{"formula": "Be₃ZnSe₄", "sg": "P4̄3m, No. 215", "case": "under 7.5 GPa pressure", "xc": "vdW-DF3-opt1", "remark": "without LO-TO splitting", "highest zone-center phonon frequency [cm-1]": 605}
{"formula": "Pb₃S₄", "sg": "Pbam, No. 55", "xc": "GGA-PBEsol", "remark": "without LO-TO splitting", "highest zone-center phonon frequency [cm-1]": 252}
{"formula": "HfSiO4", "sg": "I41/amd", "case": "+2% biaxial strain in the (110) plane, other dimensions held", "xc": "SevenNet-l3i5 (machine-learned potential)", "remark": "without LO-TO splitting", "highest zone-center phonon frequency [cm-1]": 911, "lab value": "unstrained HfSiO4 (I41/amd): highest zone-centre phonon 1022 cm⁻¹ (powder, Raman spectroscopy)"}
{"formula": "Ca2BeN2", "sg": "I4/mmm", "xc": "r²SCAN", "remark": "without LO-TO splitting", "highest zone-center phonon frequency [cm-1]": 1229}
{"formula": "SrMgTiPt2", "sg": "I-4m2", "xc": "GGA-PBEsol", "remark": "without LO-TO splitting", "highest zone-center phonon frequency [cm-1]": 316}
{"formula": "Sn₇Ge₃PbSi", "sg": "P3m1, No. 156", "case": "under 4.5 GPa pressure", "xc": "PET-OMat-S (machine-learned potential)", "remark": "without LO-TO splitting", "highest zone-center phonon frequency [cm-1]": 325}
{"formula": "Cs₂Na₂SeTe", "sg": "P4mm, No. 99", "xc": "r²SCAN", "remark": "without LO-TO splitting", "highest zone-center phonon frequency [cm-1]": 180}
{"formula": "LuPt₃B", "sg": "P4mm, No. 99", "xc": "PET-OMAD-S (machine-learned potential)", "remark": "without LO-TO splitting", "highest zone-center phonon frequency [cm-1]": 633}
{"formula": "Pt₅Rh", "sg": "P6̄2m, No. 189", "xc": "HSE06", "remark": "without LO-TO splitting", "highest zone-center phonon frequency [cm-1]": 186}
{"formula": "Sc₃MgGa₂", "sg": "P4/mmm, No. 123", "case": "at the lattice parameters of Sc₃ZnGa₂", "xc": "r²SCAN", "remark": "without LO-TO splitting", "highest zone-center phonon frequency [cm-1]": 301}
{"formula": "In₄AlPSb₄", "sg": "R3m, No. 160", "xc": "r²SCAN", "remark": "without LO-TO splitting", "highest zone-center phonon frequency [cm-1]": 330}
{"formula": "AlN", "sg": "F4̄3m, No. 216", "xc": "r²SCAN", "remark": "without LO-TO splitting", "highest zone-center phonon frequency [cm-1]": 667, "lab value": "AlN (F-43m): highest zone-centre phonon 646 cm⁻¹ (film, infrared spectroscopic ellipsometry)"}
{"formula": "TiWSi", "sg": "P4/nmm, No. 129", "case": "at the lattice parameters of TiVSi", "xc": "r²SCAN", "remark": "without LO-TO splitting", "highest zone-center phonon frequency [cm-1]": 431}
{"formula": "MgZn₃S₂Se₂", "sg": "R3m, No. 160", "xc": "GGA-PBEsol", "remark": "without LO-TO splitting", "highest zone-center phonon frequency [cm-1]": 352}
{"formula": "Li₅Cu", "sg": "P4/mmm, No. 123", "case": "at the lattice parameters of Ag₅Cu", "xc": "r²SCAN", "remark": "without LO-TO splitting", "highest zone-center phonon frequency [cm-1]": 386}
{"formula": "TaW₃Se₇Te", "sg": "P3m1, No. 156", "xc": "rVV10", "remark": "without LO-TO splitting", "highest zone-center phonon frequency [cm-1]": 280}